DFT (PBEsol) gives SnZnHg4Se4Te2 (Cm, No. 8) (at 4 GPa) (remark: without LO-TO splitting) a highest zone-center phonon frequency of 240 cm-1.
MACE-MPA-0 (machine-learned potential) gives Zr3ScAu4 (I4mm) (remark: without LO-TO splitting) a highest zone-center phonon frequency of 201 cm-1.
PET-MAD-S 1.6 (machine-learned potential) gives TaPt2 (Cmcm, No. 63) (+3% shear strain between [001] and [100]) (remark: without LO-TO splitting) a highest zone-center phonon frequency of 178 cm-1.
r²SCAN+D4 gives AuS2Cl (C2221) (remark: without LO-TO splitting) a highest zone-center phonon frequency of 649 cm-1.
DFT (r2SCAN) gives VFeIrPt (Pmmm, No. 47) (remark: doubtful; without LO-TO splitting) a highest zone-center phonon frequency of 220 cm-1.
GFN1-xTB (tight binding) predicts that In4PAs2Sb (R3m, No. 160) (remark: without LO-TO splitting) has a highest zone-center phonon frequency of 326 cm-1.
MACE-MPA-0 (machine-learned potential) gives FeGe2 (I4/mcm) (at 6 GPa) (remark: without LO-TO splitting) a highest zone-center phonon frequency of 285 cm-1.
DFT (r2SCAN) gives W3S8O (Cmmm) (at 6 GPa) (remark: without LO-TO splitting) a highest zone-center phonon frequency of 574 cm-1.
DFT (PBEsol) gives Hf2WNi (P4/mmm) (remark: without LO-TO splitting) a highest zone-center phonon frequency of 168 cm-1.
SevenNet-l3i5 (machine-learned potential) gives InAl4N2P3 (R3m) (+3% biaxial strain in the (10-10) plane, other dimensions held) (remark: without LO-TO splitting) a highest zone-center phonon frequency of 638 cm-1.
r²SCAN+D3(BJ) predicts that In5GaSe3S3 (P3m1, No. 156) (+0.75% biaxial strain in the (0001) plane) (remark: without LO-TO splitting) has a highest zone-center phonon frequency of 283 cm-1.
DFT (r2SCAN) predicts that orthorhombic WSnO4 (+1.5% biaxial strain in the (100) plane) (remark: without LO-TO splitting) has a highest zone-center phonon frequency of 972 cm-1. Experiment gives unstrained WSnO4 (Pnna) a highest zone-centre phonon of 778 cm⁻¹ (powder, micro-Raman spectroscopy).
hybrid DFT (HSE06) gives LaAgSi (I41md) (-2.4% biaxial strain in the (001) plane) (remark: without LO-TO splitting) a highest zone-center phonon frequency of 306 cm-1.
DFT (PBEsol) gives Cs2NbOCl5 (I4mm, No. 107) (remark: without LO-TO splitting) a highest zone-center phonon frequency of 910 cm-1.
DFT (r2SCAN) predicts that FrScO2 (P6_3/mmc, No. 194) (remark: without LO-TO splitting) has a highest zone-center phonon frequency of 551 cm-1.
AM05 gives BaBiO2I (I4mm, No. 107) (remark: without LO-TO splitting) a highest zone-center phonon frequency of 395 cm-1.
DFT (r2SCAN) predicts that CsLiTiF6 (P312, No. 149) (remark: without LO-TO splitting) has a highest zone-center phonon frequency of 614 cm-1.
DFT (PBEsol) gives LiCa2NTe (P4/mmm, No. 123) (remark: without LO-TO splitting) a highest zone-center phonon frequency of 391 cm-1.
HSE06+D3(BJ) predicts that 1T-TiS2 (remark: without LO-TO splitting) has a highest zone-center phonon frequency of 415 cm-1.
DFT (r2SCAN) predicts that TiIrRhIn (I-4m2, No. 119) (-1% biaxial strain in the (001) plane) (remark: without LO-TO splitting) has a highest zone-center phonon frequency of 250 cm-1.
DFT (PBEsol) gives BaTl2Te4 (Cccm, No. 66) (remark: without LO-TO splitting) a highest zone-center phonon frequency of 149 cm-1.
MACE-MPA-0 (machine-learned potential) predicts that B2 NiMn (Pm-3m) (+3% uniaxial strain along [111]) (remark: without LO-TO splitting) has a highest zone-center phonon frequency of 227 cm-1.
DFT (r2SCAN) gives SrCa3Ag6In2 (R3m, No. 160) (remark: without LO-TO splitting) a highest zone-center phonon frequency of 173 cm-1.
DFT-LDA gives CsTl2InCl6 (R3, No. 146) (remark: without LO-TO splitting) a highest zone-center phonon frequency of 269 cm-1.
PET-MAD-S 1.6 (machine-learned potential) gives CaFI (P4/nmm, No. 129) (remark: without LO-TO splitting) a highest zone-center phonon frequency of 351 cm-1.
DFT (PBEsol) predicts that Ta10AgAu (C2/m, No. 12) (remark: without LO-TO splitting) has a highest zone-center phonon frequency of 184 cm-1.
DFT (PBEsol) predicts that Ba3As2O8 (R-3m, No. 166) (remark: without LO-TO splitting) has a highest zone-center phonon frequency of 812 cm-1.
r²SCAN+D3(BJ)-ATM gives KGaO2 (P6_3/mmc, No. 194) (remark: without LO-TO splitting) a highest zone-center phonon frequency of 608 cm-1.
DFT (r2SCAN) predicts that Sn5S2Se2Te (R3m, No. 160) (remark: without LO-TO splitting) has a highest zone-center phonon frequency of 219 cm-1.
DFT-LDA gives Sr2Se3 (I4_1md, No. 109) (remark: without LO-TO splitting) a highest zone-center phonon frequency of 210 cm-1.
DFT (PBEsol) predicts that Ru3Al5 (Cmm2, No. 35) (remark: doubtful: it relaxed to a cell whose proportions differ from the given one's by over 8%; without LO-TO splitting) has a highest zone-center phonon frequency of 402 cm-1.
rev-vdW-DF2 predicts that rhombohedral graphite (C) (R-3m) (-1.6% biaxial strain in the (0001) plane) (remark: without LO-TO splitting) has a highest zone-center phonon frequency of 1653 cm-1. Experimentally, unstrained C (diamond, Fd-3m) has a highest zone-centre phonon of 1332 cm⁻¹ (single crystal, Raman).